Calculated properties

Calculations on Zn2MgO3 [I-4m2, #119] (ε_biax = +2.4% in the (001) plane, all other strains zero) with vdW-DF-C09 (remark: without LO-TO splitting) yield a top optical phonon of 540 cm-1. With DFT-PBE, we obtain for LiZnP [F-43m] (remark: without LO-TO splitting) a top optical phonon of 357 cm-1. Experiment gives it a highest zone-centre phonon of 363 cm⁻¹ (Raman scattering). With GFN1-xTB (tight binding), we obtain for SnSi3CGe3 [Pmm2] (remark: without LO-TO splitting) a top optical phonon of 736 cm-1. Calculations on alpha-NiS (under uniaxial strain of +1% in the [1-100] direction) with SevenNet-l3i5 (machine-learned potential) (remark: without LO-TO splitting) yield a top optical phonon of 299 cm-1. As measured, unstrained NiS (R3m) has a highest zone-centre phonon of 370 cm⁻¹ (Raman). Calculations on GeSi5 [I-4m2, #119] (at 4 GPa) with AM05 (remark: without LO-TO splitting) yield a top optical phonon of 526 cm-1. With optB88-vdW, we obtain for merenskyite (PdTe2) (shear strain of +2.25% between the [1-100] and [0001] directions) (remark: without LO-TO splitting) a top optical phonon of 175 cm-1. Calculations on Nb2LiKO6 [R32, #155] with DFT-PBEsol (remark: without LO-TO splitting) yield a top optical phonon of 892 cm-1. With PET-OMAD-S (machine-learned potential), we obtain for Pb2SeTe [P4/mmm] (remark: without LO-TO splitting) a top optical phonon of 83 cm-1. Calculations on a sheet of WSeTe (+1.5% uniaxial strain along a shortest lattice vector) with DFT-PBEsol (remark: without LO-TO splitting) yield a top optical phonon of 281 cm-1. With MACE-MPA-0 (machine-learned potential), we obtain for gamma-TiH [P4_2/mmc, #131] (+2.4% (001) biaxial strain) (remark: without LO-TO splitting) a top optical phonon of 1411 cm-1. With PET-OMAD-S (machine-learned potential), we obtain for L12 ZnPt3 (remark: without LO-TO splitting) a top optical phonon of 192 cm-1. Calculations on tetragonal Pt2Si (+3.6% (110) biaxial strain) with vdW-DF (remark: doubtful: the differences between the cells may be largely numerical noise or rounding; without LO-TO splitting) yield a top optical phonon of 268 cm-1.